First-principles data

TiWPtAl3 (Amm2), -3% uniaxial strain along [010] by r²SCAN → volume 14.9 Å³ per atom
CdZn3S4 (Pmm2) by TASK → calculated band gap 3.30 eV; vs observed: Cd0.25Zn0.75S (alloy, P63mc): band gap = 3.2 eV (film, optical absorption)